First-principles data

With DFT-r2SCAN, we obtain for SeSn₂Te (P4mm, No. 99) a calculated band gap of 0.00 eV.

Calculations on zinc manganese telluride (ZnMnTe₂) (Pmmm, No. 47) (at the lattice parameters of CdMnTe₂) with LAK yield a calculated band gap of 0.00 eV. When unstrained ZnMnTe2 (alloy, F-43m) is measured, the optical gap is 2.0 eV (UV-vis-NIR absorption edge).